DFT results

tetragonal Hf<sub>4</sub>Pd<sub>15</sub>In intermetallic in P4/mmm, #123
functional: r2SCAN
volume: 15.8 Å³/atom

RbInCl2F2 in P4/mmm
functional: r²SCAN+rVV10
volume: 23.9 Å³/atom

orthorhombic Cs<sub>2</sub>PoSe in Pnma, #62
functional: r²SCAN+rVV10
volume: 43.5 Å³/atom

orthorhombic Ho<sub>5</sub>Bi<sub>3</sub> intermetallic in Pnma, #62
functional: r²SCAN+rVV10
volume: 28.4 Å³/atom

tetragonal Sr<sub>2</sub>RhAu<sub>3</sub>Sn<sub>4</sub> intermetallic in P-4m2, #115
functional: r2SCAN
volume: 24.4 Å³/atom

monoclinic C<sub>4</sub>H<sub>14</sub>ClErO<sub>9</sub> in C2/c, #15
functional: r²SCAN+rVV10
volume: 9.2 Å³/atom
lab value: volume = 9.67 Å³/atom (293 K, diffraction)

tetragonal lanthanum platinum gallium germanide (La<sub>2</sub>Pt<sub>4</sub>Ga<sub>3</sub>Ge) in P-4m2, #115
functional: r2SCAN
volume: 19.5 Å³/atom

triclinic NpAm(PO<sub>4</sub>)<sub>2</sub> in P-1, #2
functional: r2SCAN
volume: 12.4 Å³/atom